Calculated properties

Crystal, Symmetry, Case, observed, Method, Result
Mg2CdHgSe4, "Pm, monoclinic", -, -, PBEsol, lowest optical phonon at the zone centre (negative if imaginary) 20.85 cm⁻¹
wolframite-type ScTaO4, -, +2% uniaxial strain along [100], -, PBEsol, lowest optical phonon at the zone centre (negative if imaginary) 111.3 cm⁻¹; mean electronic relative permittivity 5.114; long-wavelength refractive index (mean over directions) 2.261
SrNiF6, "R-3m, rhombohedral", at 4 GPa, -, HSE06, lowest optical phonon at the zone centre (negative if imaginary) -53.07 cm⁻¹
rhombohedral InSe, -, -, "thermal conductivity = 8.5 W/(m K) (in the basal plane, 295 K, beam-offset time-domain thermoreflectance), thermal conductivity = 0.76 W/(m K) (γ, along c)", r2SCAN+D3(BJ), lowest optical phonon at the zone centre (negative if imaginary) 40.46 cm⁻¹; mean lattice thermal conductivity at 300 K 8.724 W/(m K); lattice thermal conductivity across the c axis at 300 K 12.30 W/(m K); lattice thermal conductivity along the c axis at 300 K 1.579 W/(m K); mean lattice thermal conductivity at 300 K with a single isotope of each element 8.911 W/(m K)
SrNiSO6, "P312, trigonal", -, -, HSE06, lowest optical phonon at the zone centre (negative if imaginary) 129.5 cm⁻¹
Nb5In, "P4/mmm, tetragonal", +3.6% biaxial strain in the (001) plane, -, PET-OMat-S (machine-learned potential), lowest optical phonon at the zone centre (negative if imaginary) 68.49 cm⁻¹
CuBC4N4, "P-43m, cubic", -1.6% biaxial strain in the (001) plane, -, r2SCAN, lowest optical phonon at the zone centre (negative if imaginary) 79.36 cm⁻¹; mean electronic relative permittivity 3.133; long-wavelength refractive index (mean over directions) 1.770; birefringence (extraordinary less ordinary index) 0.032
GaAl2PAs2, "I-4m2, tetragonal", +1% uniaxial strain along [001], -, r2SCAN, lowest optical phonon at the zone centre (negative if imaginary) 91.34 cm⁻¹; mean lattice thermal conductivity at 300 K 35.80 W/(m K); lattice thermal conductivity across the c axis at 300 K 39.81 W/(m K); mean lattice thermal conductivity at 300 K with a single isotope of each element 36.36 W/(m K)
Ca2CuO3, "Immm, orthorhombic", "+1.5% uniaxial strain along [001], other dimensions held", -, r2SCAN, lowest optical phonon at the zone centre (negative if imaginary) 161.8 cm⁻¹
SrAu4P2, R-3m, -, -, HSE06, lowest optical phonon at the zone centre (negative if imaginary) -92.40 cm⁻¹
GeTiO4, Pmc21, -, -, r2SCAN, lowest optical phonon at the zone centre (negative if imaginary) 92.84 cm⁻¹; mean lattice thermal conductivity at 300 K 9.022 W/(m K); mean lattice thermal conductivity at 300 K with a single isotope of each element 9.088 W/(m K)
Rh2CdGa3, "Fmmm, orthorhombic", -, -, HSE06, lowest optical phonon at the zone centre (negative if imaginary) 17.50 cm⁻¹
ZrTiZn, I4mm, -, -, PBEsol, lowest optical phonon at the zone centre (negative if imaginary) 160.4 cm⁻¹
K5AgO2S, "P4/mmm, tetragonal", on the lattice of K5AuO2S, -, HSE06, lowest optical phonon at the zone centre (negative if imaginary) 51.81 cm⁻¹
TiO, P-62m, -, -, HSE06, lowest optical phonon at the zone centre (negative if imaginary) 259.8 cm⁻¹
TiTe3, "P2_1/m, monoclinic", -, -, r2SCAN+D3(BJ), lowest optical phonon at the zone centre (negative if imaginary) 34.01 cm⁻¹